Compound	Space group	System	Theory	Remark	Result	observed
TaWS4 (tantalum tungsten sulfide)	P-6m2	Nb_{Ta} center, +1% (0001) epitaxial strain, dopant fraction 1/4	PBE+D3(BJ)	-	lattice parameter along the a axis 3.260 Å; lattice constant c 11.99 Å; doped-site bond distance d_avg, averaged over the 6 nearest neighbours 2.459 Å; relative change in volume per atom -0.087 %	-
rock-salt ClCs	Fm-3m	(110) face, 7.3 Å thick film	GGA-PBEsol	-	valence band maximum below the vacuum level 5.37 eV	ClCs (Pm-3m): ionisation energy = 7.71 eV (photoelectric threshold)
PtSTe	P3m1	(11-20) face, 9.6 Å thick film	LDA	-	vacuum work function 5.24 eV	-
TiNi3Al2	P-3m1	(11-20) surface, 4.1 Å film	GGA-PBEsol	-	theoretical VBM–CBM gap 0.00 eV	-
Na4Cl3Br	Immm	Se substituting for Cl (site 1 of 2), under -0.75% of biaxial strain in the (100) plane, 8.33% Se	PBE+D3(BJ)	-	theoretical width of the largest electronic gap close to EF 3.249 eV; theoretical energy gap between occupied and unoccupied states 0.000 eV	-
intermetallic LiIn	Pm-3m	-	LDA	-	D(E) averaged from about 0.2 eV below to about 0.2 eV above EF 0.304 states/eV per atom; average electron speed at the Fermi level 12.19 10⁵ m/s	-
wurtzite-derived β-CuGaO2	-	(100) face, 5.3 Å thick film	r²SCAN	-	theoretical VBM–CBM gap 0.66 eV	bulk CuGaO2 (Pna21): band gap = 1.47 eV (powder, diffuse reflectance absorption edge)
GeH2SnV2	Pmm2	-	MS2	-	theoretical VBM–CBM gap 0.00 eV	-
GeSc2SeTe3	Imm2	(100) face, 5.8 Å thick film	r²SCAN	doubtful: it includes the strain energy of another functional's geometry	surface formation energy 0.15 J/m²	-
GaInSeTe	R3m	Bi_{Te} center, 1 out of 7	PBE+D3(BJ)	-	substitution energy E_sub 1.22 eV	-
MgZnCl4	Pc	-	r²SCAN	-	average volume per atom 26.7 Å^3/atom	-
ZrTaC2 (zirconium tantalum carbide)	R-3m	(11-20) face, 6.4 Å thick film	GGA-PBE	-	theoretical VBM–CBM gap 0.00 eV	-
Si	-	P_{Si} center, 1 out of 54	LDA	-	theoretical width of the largest electronic gap close to EF 0.424 eV; theoretical energy gap between occupied and unoccupied states 0.000 eV	undoped Si (diamond structure, Fd-3m): band gap = 1.12 eV
MgZnSe2 (magnesium zinc selenide)	R3m	(11-20) face, 8.2 Å thick film	HSE06	-	CBM depth below vacuum 3.29 eV	-
CdCl2HgS4Sb2	Pmn21	-	PET-OMat-S+D3(BJ) (machine-learned potential)	-	average volume per atom 23.2 Å^3/atom	-
B31 NiSi	-	V_{Ni}⁰ center, 32-atom supercell, Ni-rich conditions	r²SCAN	doubtful: it includes the strain energy of another functional's geometry	E_f 2.20 eV	-
NaLiGa2Te4 (sodium lithium gallium telluride)	I-4	(100) face, 16.9 Å thick film	r²SCAN	doubtful: it includes the strain energy of another functional's geometry	surface formation energy 0.37 J/m²	-
ScAlO3 (scandium aluminum oxide)	R3c	-	r²SCAN+D3(BJ)	-	orientationally averaged effective hole mass (harmonic average) 1.107 mₑ	-
W2MoS6	Cm	-	PBE+D3(BJ)	-	lattice parameter along the a axis 16.40 Å; unit-cell edge length b 3.157 Å; lattice constant c 6.296 Å; D_calc 6.982 g/cm^3; nearest-neighbor distance averaged over all atoms 2.403 Å; ∠(a, c) of the conventional cell 106.8 °	-
intermetallic TiW7	Cmmm	(010) face, 8.9 Å thick film	r²SCAN	-	nearest-neighbor distance averaged over all atoms 2.690 Å; vertical distance between the film's topmost and bottommost nuclei 6.886 Å; shortest interatomic contact 2.671 Å	-
Au2CoSn	P4mm	-	GGA-PBEsol	doubtful: the average over energy may be far from the value at the Fermi level itself, and can even change the other way	D(E) averaged from about 0.4 eV below to about 0.4 eV above EF 0.756 states/eV per atom	-
GaInN2 (gallium indium nitride)	P3m1	-	LDA	-	lattice parameter along the a axis 3.319 Å; lattice constant c 5.450 Å	-
bulk Janus 3R-MoSSe	-	2D sheet, layer number N = 1	PBE+D3(BJ)	doubtful	CBM depth below vacuum 4.30 eV	-
intermetallic Co2Cu	C2/m	(100) face, 9.0 Å thick film	MACE-MPA-0 (machine-learned potential)	-	surface formation energy 2.00 J/m²	-